As measured, MgZn3O4 (alloy, P63mc) has a band gap of 3.83 eV (film, optical absorption). We ran DD-r2SCANH with spin-orbit coupling on MgZn3O4 in Cm and found that its computed VBM–CBM gap is 4.24 eV.
We ran DFT (r2SCAN) on FeCo4Ga in P3m1 (elements: metals) and found that its E_form of the lowest-energy stoichiometric antisite pair is -0.14 eV.
When MgSbF5 in P21/c is calculated with DFT (r2SCAN), the ΔHf is -3.02 eV atom⁻¹.
When zinc-blende MgSe in F-43m is calculated with NEVPT2, the Co(II) ⁴T1(F) d–d band energy is 0.722 eV and the E(⁴T_1(P)) of Co²⁺ is 2.30 eV.